## AlAs6GaIn4 (space group No. 21)
PET-MAD-S 1.6 (machine-learned potential) results
enthalpy of formation: -0.4 eV per atom

## tetragonal As2BaZn2, (1 0 1) facet, 11.7 Å slab
DFT (PBEsol) results
E_vac − E_CBM: 4.1 eV

## MnP2V (space group No. 31), (1 0 0) facet, 9.2 Å slab
DFT (PBEsol) results
remark: doubtful
avg. NN distance r_NN: 2.257 Å
slab thickness d between the centres of the outermost atoms: 7.829 Å
minimum nearest-neighbour distance: 2.137 Å

## Pt2Ga3 (space group P-3m1), neutral Ga vacancy (11-fold site), 30-atom cell
DFT (r2SCAN) results
density of states within about 0.4 eV of the Fermi energy: 0.244 states/eV per atom

## Ge9Sn (space group No. 8), neutral Ge monovacancy (VGe) (site 5 of 9), periodic cell with 30 atoms
DFT (PBEsol) results
density of states within about 0.4 eV of the Fermi energy: 0.221 states/eV per atom

## In3Ga3Se4Te2 (space group Cm), sheet, 1 layer
PBE+D3(BJ) results
effective mass of electrons: 0.17 m_0

## CCr (space group No. 225), substitutional Nb on the Cr site (NbCr), substituted fraction x = 1/16
DFT (PBEsol) results
remark: doubtful: it includes the strain energy of another functional's geometry
ΔE_sub: -0.5 eV

## Cu3Ni (space group Pm-3m), (111) surface, 6.1 Å film
DFT (PBE) results
density of states within about 0.2 eV of the Fermi energy: 0.473 states/eV per atom

## GeO6Te2 (space group No. 14), (0 1 0) facet, 6.9 Å slab
PBEsol+D3(BJ) results
remark: doubtful: it includes the strain energy of another functional's geometry
specific surface energy: 0.7 J m⁻²

## delafossite CuInO2 (space group No. 166), substitutional Si on the In site (SiIn), substituted fraction x = 1/7
MACE-MPA-0 (machine-learned potential) results
ΔE_sub: -2.0 eV

## HfTaTe4 (space group No. 10)
DFT-LDA results
remark: doubtful
density of states within about 0.2 eV of the Fermi energy: 0.541 states/eV per atom

## As4Ga2In3P (space group No. 160)
PET-OMat-S (machine-learned potential) results
compression modulus: 52 GPa

## HfNbO8Ti2 (space group No. 1), neutral Nb antisite on the Ti site (NbTi) (site 1 of 2), relative to the pure elements, supercell of 36 atoms
MACE-MPA-0 (machine-learned potential) results
defect formation enthalpy ΔH_f: 2.3 eV

## Ti4NiAl11 (space group P4mm), Si substituting for Al (site 3 of 7), 9.09% Si
DFT (r2SCAN) results
density of states within about 0.4 eV of the Fermi energy: 0.431 states/eV per atom
spin polarization near E_F: -4.89 %
total spin magnetic moment of the cell: 0.562 Bohr magnetons
maximum spin magnetic moment on a single atom: 0.276 Bohr magnetons

## As2GaIn2Sb (space group No. 156), substitutional Al on the Ga site (AlGa), substituted fraction x = 1/4
DFT (PBE) results
computed occupied-unoccupied gap: 0.000 eV

## N4TiZr3 (space group No. 166)
DFT (PBE) results
lattice parameter a: 3.199 Å
cell length c: 31.20 Å

## Pd5CdSe (space group P4/mmm)
DFT (PBE) results
lattice parameter a: 4.066 Å
cell length c: 7.133 Å
experiment: a = 4.006, c = 7.005 Å (powder XRD)

## CdAl2HfO6 (space group P-3m1)
MACE-MPA-0 (machine-learned potential) results
remark: without LO-TO splitting
top zone-centre optical mode: 860 cm⁻¹

## Ni3Sb2Sn2 (space group No. 12), (0 0 1) facet, 10.1 Å slab
DFT (PBEsol) results
remark: doubtful: it includes the strain energy of another functional's geometry
specific surface energy: 0.9 J m⁻²

## BiIr2NbS8, neutral Ir monovacancy (VIr) (site 2 of 2) in a sheet, periodic cell with 36 atoms
DFT-LDA results
remark: doubtful: the moment doesn't fit the electron count, so bands are partly filled on this k-mesh
total spin magnetic moment of the cell: 0.651 Bohr magnetons
maximum spin magnetic moment on a single atom: 0.151 Bohr magnetons

## CHf2O (space group No. 166)
DFT (PBEsol) results
elastic stiffness coefficient c33: 345.4 GPa
elastic stiffness coefficient c44: 131.7 GPa

## LaO6Y3 (space group No. 156), (11-20) facet, 7.4 Å slab
HSE06+D3(BJ) results
ionisation energy: 5.0 eV

## S4Se2Sn2Ti (space group No. 8), two-dimensional structure, 1-layer-thick film
r2SCAN+rVV10 results
remark: doubtful
E_vac − E_CBM: 5.8 eV

## MgO3Si (space group No. 12), substitutional Al on the Si site (AlSi), doped with 25% aluminum
rev-vdW-DF2 results
computed width of the largest electronic gap close to E_F: 4.591 eV
computed occupied-unoccupied gap: 0.000 eV
experiment: undoped MgO3Si (enstatite, Pbca): band gap = 8.8 eV (300 K, normal-incidence specular reflectance)

## BiIn, (100)-oriented film, thickness ~10 Å, As replacing the outermost Bi atoms
DFT (PBE) results
work function φ: 4.2 eV

## Co2Fe3 (space group No. 69), (0 1 0) facet, 7.9 Å slab
DFT (PBEsol) results
remark: doubtful
specific surface energy: 1.7 J m⁻²

## HfN2Ti (space group No. 187), (11-20) facet, 7.6 Å slab
DFT (PBEsol) results
specific surface energy: 2.9 J m⁻²

## D023 Al3Hf (space group No. 139), substitutional Mo on the Hf site (MoHf), substituted fraction x = 1/10
DFT-LDA results
density of states within about 0.4 eV of the Fermi energy: 0.309 states/eV per atom

## AlInN4Sc2 (space group No. 12), (0 1 0) facet, 6.4 Å slab
PET-MAD-S 1.6 (machine-learned potential) results
specific surface energy: 2.3 J m⁻²

## GeO4Si (space group No. 4), (1 0 0) facet, 4.4 Å slab
DFT (PBE) results
specific surface energy: 0.4 J m⁻²

## Bi4S3Te3 (space group Cm)
optB86b-vdW results
effective mass of electrons: 0.29 m_0

## LiPd (space group No. 187), neutral Pd monovacancy (VPd), 36-atom cell, Li-rich growth conditions
DFT (PBE) results
remark: doubtful: it includes the strain energy of another functional's geometry
defect formation enthalpy ΔH_f: 0.9 eV